First-principles data

formula	space group	system	method	remark	result	lab value
V3Co	Pm-3n	Al substituting for Co, 1 in 8	PBE	-	length of lattice vector a 4.666 angstrom; mean dopant-site bond length (CN = 12) 2.643 angstrom; volume change per atom 1.160 %	-
Si₃CGe₂(112̄0) surface	P3m1	7.3 Å thick	PBEsol	-	mean nearest-neighbour (NN) spacing 2.142 angstrom; z_max − z_min of the slab's atomic positions 6.842 angstrom; shortest interatomic distance d_min 1.822 angstrom	-
Mg2Y4Ge3Sb	Amm2	-	r²SCAN+rVV10	doubtful: it includes the strain energy of another functional's geometry	ΔE_mix vs. P4/mbm MgY₂Ge₂ and P4/mbm MgY₂Sb₂ 36.49 meV/atom	-
ordered W₀.₅Mo₀.₅O₃	P4mm	W_Mo× center, 32-atom supercell, referenced to the pure elements	PW91	-	defect formation enthalpy ΔHf -0.96 eV	-
Au₂Sc₃CsTe₆(110) surface	C2/m	4.0 Å thick	LDA	-	surface energy per unit area 0.48 J/m²	-
HfW₃S₈	P6̄m2	Sb_W center (site 2 of 2), sublattice concentration 1/9	PBE+D3(BJ)	-	DOS within ~0.4 eV of EF 0.199 states/eV per atom	-
Al₆Co₂RhRu₃(100) surface	P2/m	6.2 Å thick	r²SCAN	-	work function φ 4.78 eV	-
magnesiochromite (magnesium chromite)	-	Mg_Cr× center, 28-atom supercell, referenced to the pure elements	r²SCAN	not the ground state	defect formation enthalpy ΔHf -0.34 eV	-
chalcopyrite copper indium disulfide	-	-	HSE06	-	theoretical minimum direct band gap 1.235 eV	band gap = 1.5 eV (tetragonal, direct)
Ni₅Ba₂Ge₄	C2/m	-	PBEsol	-	length of lattice vector a 12.32 angstrom; lattice parameter b 3.981 angstrom; lattice parameter c 9.513 angstrom; ρ 6.954 g cm⁻³; mean nearest-neighbour (NN) spacing 2.485 angstrom; conventional-cell β 118.5 degrees	a = 12.523, b = 4.056, c = 9.503 Å (on the paper's own axes)
Al4P3As	Amm2	-	PBE	-	length of lattice vector a 3.934 angstrom; lattice parameter b 7.865 angstrom; lattice parameter c 11.12 angstrom	-
GaIn₂Sb₃	P3m1	-	r²SCAN	-	length of lattice vector a 4.538 angstrom; lattice parameter c 11.14 angstrom	-
Cd₂Zn₂SSeTe₂	Pmm2	-	HSE06@PBE	-	theoretical band-gap energy 1.21 eV	-
Hf3SnO8	Immm	-	PBE	-	theoretical widest band gap in the vicinity of the Fermi level 2.600 eV; theoretical HOMO-LUMO gap 2.600 eV	-
ordered Mg₀.₂₅Zn₀.₇₅O(112̄0) surface	P3m1	6.6 Å thick	PBE	-	CBM depth below vacuum 4.15 eV	-
CoFeB(010) surface	Ima2	7.6 Å thick	PBE	-	work function φ 3.84 eV	-